| Crystal | Symmetry | Case | Method | Remark | Result | observed |
|---|---|---|---|---|---|---|
| SnGeSi4 | P3m1 | at 2 GPa | LDA | - | volume 22 Å^3/atom | - |
| NbCoGe | P63mc | - | SevenNet-l3i5 (machine-learned potential) | - | formation energy from the elements -0.4 eV/atom | - |
| LaMnCoP2 | I-4m2 | - | PET-OMat-S (machine-learned potential) | without LO-TO splitting | highest Γ-point phonon frequency 412 cm-1 | - |
| Pt4AgTiCu4 | Pmmm | - | PBEsol | - | volume 14 Å^3/atom | - |
| TiMnRu2 | P4/mmm | - | RPA@PBEsol | doubtful: it includes the strain energy of another functional's geometry | formation energy from the elements -0.4 eV/atom | - |
| CaSnO3 | R-3 | -1% uniaxial strain along [11-20] | MACE-MPA-0 (machine-learned potential) | - | energy relative to the unstrained structure 0.681 meV/atom; uniaxial stress σ (positive in tension) -1.558 GPa | - |
| iron(III) niobate (FeNbO4) | Cmmm | - | PBEsol | not the ground state | formation energy from the elements -2.0 eV/atom | - |
| Li2ScBiTe4 | P2/m | - | rev-vdW-DF2 | - | lowest optical phonon frequency at Γ (imaginary shown as negative) 31.33 cm-1 | - |
| cobalt monogermanide (CoGe) | P6/mmm | - | PBEsol+DMFT | - | maximum long-time d-shell magnetic moment in the paramagnetic phase 0.097 μ_B; max. instantaneous d moment 1.371 μ_B; quasiparticle mass enhancement 1.276 | - |
| rock-salt chromium monocarbide | - | -1.6% biaxial strain in the (110) plane | SOGGA | without LO-TO splitting | highest Γ-point phonon frequency 560 cm-1 | - |
| ScHf4Ti | Amm2 | +2.4% biaxial strain in the (100) plane | r2SCAN | - | maximum distance from Hf to its first-shell neighbors 3.326 angstrom; strain along the (100) plane normal -1.534 % | - |
| Ag3NO3Se | R3c | - | HSE06 | - | formation energy from the elements 0.0 eV/atom | - |
| Y2PdZnO6 | R-3 | - | PBEsol | - | volume 12 Å^3/atom | - |
| Sc3GeSe2 | Immm | +3% uniaxial strain along [100] | MACE-MPA-0 (machine-learned potential) | - | volume 21 Å^3/atom | - |
| SrNa2SiTe4 | I-42m | - | PBEsol | doubtful | one-third of the trace of the high-frequency dielectric tensor 6.389; orientationally averaged refractive index in the long-wavelength limit 2.528 | - |
| MgBeZn4Se2Te4 | Cm | - | PET-OMAD-S+D3(BJ) (machine-learned potential) | - | G_VRH 23.35 GPa; isotropic Young's modulus in the Voigt–Reuss–Hill (VRH) scheme 61.40 GPa; highest Γ-point phonon frequency of the simulation cell 466.3 cm-1; mixing energy relative to BeZn2SeTe2 and MgZn2SeTe2 in the Imm2 structure 1.311 meV/atom; Poisson's ratio (Voigt–Reuss–Hill average) 0.315; polycrystalline longitudinal sound velocity 3.998 km/s | - |
| InGa3AsSb3 | Pm | - | r2SCAN | - | volume 29 Å^3/atom | - |
| Pb4HgSe3Te2 | R3m | - | optB88-vdW | - | lowest optical phonon frequency at Γ (imaginary shown as negative) 14.38 cm-1 | - |
| silver aluminum selenide (AgAlSe2) | R-3m | on the lattice of AgAlS2 | HSE06 | - | calculated minimum direct band gap 2.591 eV | unstrained AgAlSe2 (chalcopyrite, I-42d): band gap = 2.55 eV |
| InTe | Fm-3m | -3% uniaxial strain along [111] | PBEsol | - | volume 29 Å^3/atom | unstrained InTe (Fm-3m): volume = 29.22 Å³/atom (diffraction) |
| BaCaZnTe3 | Cmcm | - | r2SCAN+D3(BJ) | - | formation energy from the elements -1.5 eV/atom | - |
| Al3N2P | P3m1 | - | r2SCAN-L | - | volume 13 Å^3/atom | - |
| scheelite-type barium molybdate | I41/a | - | PET-MAD-S 1.6 (machine-learned potential) | - | mean phonon thermal conductivity κ_ph at a temperature of 300 K 2.487 W/m·K; κ_L perpendicular to c at room temperature 2.704 W/m·K; lattice contribution to the c-axis thermal conductivity at room temperature 2.054 W/m·K; average lattice thermal conductivity of the isotopically pure crystal at room temperature 2.507 W/m·K | - |
| ScAl2N3 | I-4m2 | - | PBEsol | - | electron effective mass 0.46 m₀ | - |